Calculated properties

In$_{4}$AlSb$_{2}$P$_{3}$ (space group Cm); BEEF-vdW; calculated bandgap energy: 0.0 eV
CuAgGa$_{2}$Se$_{2}$Te$_{2}$ (space group P1); mBJ; calculated bandgap energy: 1.0 eV
Hg$_{2}$MgSeTe$_{2}$ (space group Imm2), at 3 GPa; r2SCANh+SOC; calculated bandgap energy: 0.7 eV
Ru$_{3}$Al$_{2}$Si (space group Cmmm); r²SCAN; calculated bandgap energy: 0.0 eV
AgPO$_{3}$ (space group C2/m), on the lattice of AgAsO3; HSE06; calculated bandgap energy: 2.2 eV
Y$_{2}$ScAl$_{6}$ (space group P6/mmm), on the lattice of Y2ScGa6; HSE06; calculated bandgap energy: 0.0 eV
Rb4Au4Se2TeS (space group Imm2); HSE06; calculated bandgap energy: 2.6 eV
Na2LaBiS4 (space group P2/m), +1.5% uniaxial strain along [100]; optB86b-vdW; calculated bandgap energy: 1.9 eV
HfFeNiSi$_{2}$ (space group I-4m2); LDA; calculated bandgap energy: 0.0 eV
Cs$_{3}$Au$_{2}$Br (space group P4/mmm); PBEsol; calculated bandgap energy: 1.6 eV
ThNF (space group R-3m), +2.25% biaxial strain in the (0001) plane, other dimensions held; HSE06; calculated bandgap energy: 3.3 eV; vs measured: unstrained ThNF (R-3m): band gap = 3.0 eV (approximate experimental value)
Li$_{2}$Mg$_{2}$AlGaO$_{6}$ (space group C2); DD-r2SCANH; calculated bandgap energy: 7.9 eV
Ba$_{2}$Ga$_{2}$O$_{5}$ (space group C2/m); HSE06; calculated bandgap energy: 4.5 eV
MnCuSe$_{2}$ (space group P-4m2); HSE06; calculated bandgap energy: 0.0 eV
V2Rh3Ir3 (space group P-6m2); HSE06; calculated bandgap energy: 0.0 eV
VMoSi$_{3}$Ge (space group Cm); HSE06; calculated bandgap energy: 0.0 eV